We ran PBEsol on a (11-20) slab of LiCeCu2P2 (slab thickness of about 8 Å) and found that its calculated band gap is 0.00 eV.
When the (001) facet of Pd2Al (I4/mmm) (14.8-Å-thick slab) is calculated with PBEsol, the calculated band gap is 0.00 eV.
When Na2PdZnO4 (P2/m) is calculated with LDA, the calculated band gap is 0.25 eV.
We ran HSE06 on SnPbO3 (R-3) and found that its calculated band gap is 4.11 eV. In experiments on SnPbO3 (Fd-3m), the band gap is 2.8 eV (powder, UV-vis diffuse reflectance).
When TiNiCuAl (Imm2) is calculated with vdW-DF-cx, the calculated band gap is 0.00 eV.
When the (001) surface of BiGaO3 (P21/c) (3.8 Å film) is calculated with HSE06, the calculated band gap is 4.68 eV.
When the (10-10) facet of SrCu3Si2 (P63/mmc) (10.4-Å-thick slab) is calculated with r²SCAN+D3(BJ), the calculated band gap is 0.00 eV.
When Ta2AgF12 (P-1) is calculated with HSE12s, the calculated band gap is 0.00 eV.
We ran HSE06 on the (010) facet of Cs2CaClI3 (Immm) (6.0-Å-thick slab) and found that its calculated band gap is 5.01 eV.
We ran HISS+SOC on the (10-10) facet of Cs4BeP2 (R-3m) (5.2-Å-thick slab) and found that its calculated band gap is 0.39 eV.
When IrRhNi2Al4 (R-3m) is calculated with HSE06, the calculated band gap is 0.00 eV.
When Hf2Nb4C3 (C2/m) is calculated with HSE06, the calculated band gap is 0.00 eV.
We ran mBEEF on the (10-10) facet of VRu3 (P63/mmc) (14.0-Å-thick slab) and found that its calculated band gap is 0.00 eV.
We ran HSE06 on Cs2Hg2Br2I3Cl (Pm) (remark: doubtful: it relaxed to a cell whose proportions differ from the given one's by over 8%) and found that its calculated band gap is 3.38 eV.
When the (100) facet of α-sodium monouranate (8.5-Å-thick slab) is calculated with HSE06, the calculated band gap is 3.59 eV.
When the (11-20) surface of VSnO2 (R-3m) (9.1 Å film) is calculated with HSE03, the calculated band gap is 0.00 eV.
When the (10-10) facet of Ti3Cu4Ge2 (P-62m) (15.9-Å-thick slab) is calculated with PBEsol, the calculated band gap is 0.00 eV.
When the (001) facet of AgInBi (Immm) (11.7-Å-thick slab) is calculated with HSE06, the calculated band gap is 0.00 eV.
When Al2Ga3P2As3 (Cm) is calculated with r²SCAN0, the calculated band gap is 2.86 eV.
When the (110) facet of strontium pyrovanadate (Sr2V2O7) (C2/m) (11.8-Å-thick slab) is calculated with HISS+SOC, the calculated band gap is 5.88 eV. In the lab, bulk Sr2V2O7 (P-1) shows a band gap of 2.97 eV (powder, UV-visible absorption edge).
When the (11-20) facet of CdZn2STe2 (P3m1) (4.2-Å-thick slab) is calculated with HSE12, the calculated band gap is 3.43 eV.
When In2Ga3AsSb4 (Imm2) is calculated with HISS, the calculated band gap is 0.61 eV.
When the (10-10) facet of Hf3Zr3AuSb2 (P-62m) (20.0-Å-thick slab) is calculated with HSE06, the calculated band gap is 0.00 eV.
When Cs2PtH4 (P42/mnm) is calculated with HSE12s, the calculated band gap is 4.36 eV.